tetragonal tantalum vanadium selenide (TaVSe5) (I4mm) (at 1.5 GPa) was studied in GGA-PBEsol, where its density of states N(E) averaged over approximately E_F ± 0.2 eV equals 0.645 states/eV per atom.
Within r²SCAN+rVV10, δ2-MoN (at 2.5 GPa) is found to have a density of states N(E) averaged over approximately E_F ± 0.2 eV of 0.450 states/eV per atom and a Fermi velocity averaged over the Fermi surface of 7.228 10⁵ m/s.
rock salt LaS (Fm-3m) was studied in AM05, where its density of states N(E) averaged over approximately E_F ± 0.2 eV equals 0.545 states/eV per atom, its Fermi velocity averaged over the Fermi surface equals 7.252 10⁵ m/s, its Voigt–Reuss–Hill shear modulus equals 43.26 GPa, its VRH Young's modulus equals 111.5 GPa, its elastic stiffness c11 equals 214.1 GPa and its elastic stiffness c12 equals 24.66 GPa.
Within LDA, rhombohedral Nb3Zr2C2N3 (R3m) (+1% biaxial strain in the (11-20) plane) is found to have a density of states N(E) averaged over approximately E_F ± 0.2 eV of 0.349 states/eV per atom.
rhombohedral Au-Ag-In compound AuAg3In (R3m) (+3% biaxial strain in the (0001) plane, other dimensions held) was studied in LDA, where its density of states N(E) averaged over approximately E_F ± 0.2 eV equals 0.302 states/eV per atom.
Within GGA-PBE, a 2D sheet of Nb2InScS4Se4 (+2% biaxial strain in its plane) (remark: doubtful) is found to have a density of states N(E) averaged over approximately E_F ± 0.2 eV of 0.139 states/eV per atom.
cubic ZrCoF6 was studied in r²SCAN (remark: not the ground state), where its density of states N(E) averaged over approximately E_F ± 0.2 eV equals 0.911 states/eV per atom, its spin polarisation in the vicinity of the Fermi level equals -100 % and its highest spin moment of any atom equals 2.778 μ_B.
orthorhombic Au-Cu-Sn compound AuCuSn2 (Pmma) was studied in GGA-PBEsol, where its density of states N(E) averaged over approximately E_F ± 0.2 eV equals 0.350 states/eV per atom.
Within r²SCAN, rhombohedral nickel iron silicide (Ni3FeSi4) (R3) is found to have a density of states N(E) averaged over approximately E_F ± 0.2 eV of 0.359 states/eV per atom.
monoclinic bismuth ruthenium aluminum oxide (Bi2RuAlO6) (C2/m) was studied in WC, where its density of states N(E) averaged over approximately E_F ± 0.2 eV equals 0.322 states/eV per atom and its spin polarisation in the vicinity of the Fermi level equals -24.46 %.
Within GGA-PBEsol, Fe5Co4Ni (P4/mmm) (-1% biaxial strain in the (001) plane) is found to have a density of states N(E) averaged over approximately E_F ± 0.2 eV of 0.966 states/eV per atom, a spin polarisation in the vicinity of the Fermi level of -69.45 %, a highest spin moment of any atom of 2.709 μ_B, a total energy per atom referenced to zero strain of 1.124 meV atom⁻¹ and a mean in-plane stress σ_∥ (positive = tensile) of -1.478 GPa.
Within LAK, tetragonal Ru-Co-Al compound RuCoAl2 (P4/mmm) (+2.25% shear strain between [110] and [001]) is found to have a density of states N(E) averaged over approximately E_F ± 0.2 eV of 0.431 states/eV per atom, a Fermi velocity averaged over the Fermi surface of 4.988 10⁵ m/s, a total energy per atom referenced to zero strain of 2.740 meV atom⁻¹ and a stress in shear of 3.070 GPa.
monoclinic Be-Hg-Zn compound BeHg2Zn (P2_1) (-1.5% uniaxial strain along [001]) was studied in GGA-PBEsol, where its density of states N(E) averaged over approximately E_F ± 0.2 eV equals 0.283 states/eV per atom, its total energy per atom referenced to zero strain equals 0.424 meV atom⁻¹ and its uniaxial stress (+ tensile, − compressive) equals -0.411 GPa.
Within GGA-PBE, trigonal hafnium zirconium nitride (HfZr2N3) (P-3m1) is found to have a density of states N(E) averaged over approximately E_F ± 0.2 eV of 0.317 states/eV per atom.
Within WC, B1 FeO (+2.4% biaxial strain in the (111) plane, other dimensions held) is found to have a density of states N(E) averaged over approximately E_F ± 0.2 eV of 0.666 states/eV per atom, a Fermi velocity averaged over the Fermi surface of 2.929 10⁵ m/s, a spin polarisation in the vicinity of the Fermi level of -98.61 % and a highest spin moment of any atom of 3.579 μ_B. Experimentally, FeO (Fm-3m) has an ordered moment of 4.03 μB (for Fe, for the composition Fe₀.₉₉O, at 8 K, by neutron diffraction, on a powder).
Within MS2, tetragonal tin bismuth niobium oxide (Sn2BiNbO6) (P4/mmm) is found to have a density of states N(E) averaged over approximately E_F ± 0.2 eV of 0.232 states/eV per atom.